| crystal | space group | system | functional | remark | result | observed |
|---|---|---|---|---|---|---|
| TlBi | Pm-3m | at 1 GPa | DFT-PBEsol | - | lattice parameter a 3.859 Å; mass per unit volume 11.95 g/cm^3; mean nearest-neighbor separation 3.342 Å; smallest first-neighbour distance of bismuth 3.342 Å; longest Bi–neighbour distance in the first coordination sphere 3.342 Å; volume strain εV -2.015 % | TlBi (CsCl type (B2), Pm-3m) at ambient pressure: a = 3.99 Å |
| ordered Ge2.5Si0.5N4 | I-4 | +6.75% shear strain between [100] and [001] | DFT-r2SCAN | without LO-TO splitting | highest-frequency Γ mode without LO–TO splitting 907 cm^-1 | - |
| WMo2S6 | - | 2D sheet, +2.4% biaxial strain in its plane | TPSS | - | ionization energy 5.76 eV | - |
| ordered Hf0.2Zr0.8O2 | I4/m | -1.5% biaxial strain in the (001) plane | DFT-PBEsol | - | electron effective mass 0.71 m₀ | - |
| Sr2NbSnO6 | P4/mmm | - | DFT-PBE | - | electronic DOS in a window of about ±0.2 eV centered on the Fermi energy 0.329 states/eV per atom | - |
| Ba3SnTi2O9 | Cmm2 | - | DFT-PBEsol | - | formation energy -2.92 eV atom⁻¹ | - |
| ScLaBiFeO6 | R3 | +1.5% uniaxial strain along [0001] | DFT-r2SCAN | not the ground state | average volume per atom 13.1 Å³ per atom | - |
| ordered Zr0.25Ti0.75O2 | C2/m | +2% biaxial strain in the (001) plane | PET-MAD-S 1.6 (machine-learned potential) | - | energy relative to the unstrained structure 8.515 meV per atom; mean in-plane stress (negative in compression) 6.290 GPa | - |
| AlBNAs | R3m | at 0.5 GPa | rev-vdW-DF2 | - | average volume per atom 12.8 Å³ per atom | - |
| ordered Ge0.125Si0.875C | R3m | - | DFT-r2SCAN | - | average volume per atom 10.5 Å³ per atom | - |
| CuSe (copper(II) selenide) | P63mc | - | DFT-PBEsol | - | average volume per atom 19.7 Å³ per atom | CuSe (P63/mmc): volume = 19.31 Å³/atom (diffraction) |
| ordered Mg0.625Zn0.375S0.5Se0.5 | Cm | - | DFT-r2SCAN | - | average volume per atom 23.1 Å³ per atom | - |
| GeSSe | - | 2D sheet, on the lattice of SnSSe | DFT-PBE | doubtful | ionization energy 6.77 eV | - |
| ordered Mg0.5Zn0.5O | R-3m | -1% uniaxial strain along [0001] | GW (G0W0 from PBE) | - | theoretical E_gap 4.60 eV | Mg0.5Zn0.5O (alloy): band gap = 4.5 eV (film) |
| TiSiN2O | Cc | - | DFT-PBEsol | - | minimum optical phonon frequency ω_min at the Γ point (imaginary modes negative) 142.8 cm^-1 | - |
| Li2AgF3 | C2/m | - | BLYP | doubtful: it relaxed to a cell whose proportions differ from the given one's by over 8% | electron effective mass 0.70 m₀ | - |